First-principles data

trigonal Ir2YO6 (space group P-31m, no. 162), (11-20) facet, 10.4 Å thick film / MS-B86bl (remark: not the ground state) / work function Φ 5.23 eV
Pb3Sn3SSe5 (space group P3m1), neutral Sn-on-Se antisite (site 2 of 5), 36-atom cell, from the pure elements / vdW-DF-cx (remark: doubtful: it includes the strain energy of another functional's geometry) / formation enthalpy 2.34 eV
tetragonal In2AgMnSe4 (space group I-42m, no. 121) / vdW-DF2 (remark: doubtful: it includes the strain energy of another functional's geometry) / formation enthalpy -0.37 eV/atom
PbFCl-type yttrium oxide chloride, (100) facet, 9.7 Å thick film / PBEsol / calculated E_g 4.33 eV
rhombohedral Ti5Si (space group R32, no. 155) / HSE06 (remark: doubtful: it includes the strain energy of another functional's geometry) / formation enthalpy -0.32 eV/atom
Y2ScAu (space group Imm2), (100) surface, 5.4 Å film / r²SCAN / work function Φ 3.31 eV
WN2 (space group P6422), (11-20) surface, 12.6 Å film / PBEsol / work function Φ 5.27 eV
Ga2SiO5 (space group Cmcm) / HSE06 / calculated maximum gap around the Fermi energy 5.139 eV / calculated occupied-unoccupied gap 5.139 eV
tetragonal AlAg (space group P4/mmm, no. 123), (100) facet, 10.0 Å thick film / HSE06 / calculated E_g 0.00 eV
Cd4Hg3Te7 (space group C2), Zn substituting for Cd (site 3 of 4), 1 in 8 / LDA (remark: doubtful: it includes the strain energy of another functional's geometry) / substitution energy -0.05 eV
Pd5AgSn3 (space group P63/mcm), (10-10) surface, 13.7 Å film / HSE06 (remark: doubtful: it includes the strain energy of another functional's geometry) / surface energy per unit area 1.02 J m-2
wolframite-type MgWO4 (space group P2/c), (001) surface, 7.4 Å film / PBEsol / calculated E_g 2.79 eV; vs experimental value: bulk MgWO4 (P2/c): band gap = 4.95 eV (77 K, excitation threshold of thermally stimulated luminescence)
trigonal Hf2S (dihafnium sulfide) (space group P-3m1, no. 164), (11-20) facet, 5.1 Å thick film / HSE06 / calculated E_g 0.00 eV
orthorhombic NiMoB2 (space group Pnma, no. 62), neutral v(Ni) center, cell size N_atoms = 32 / HSE03 / density of states within about 0.4 eV of the Fermi energy 0.226 states/eV per atom
TaW4 (space group I4/m), (100) surface, 17.8 Å film / PET-OMat-S (machine-learned potential) / surface energy per unit area 3.45 J m-2
monoclinic Pd3Cu3TiY (space group Pm, no. 6) / LDA (remark: doubtful: it includes the strain energy of another functional's geometry) / YTiPd6–YTiCu6 mixing energy (Pmm2 endmembers as reference) -30.02 meV atom⁻¹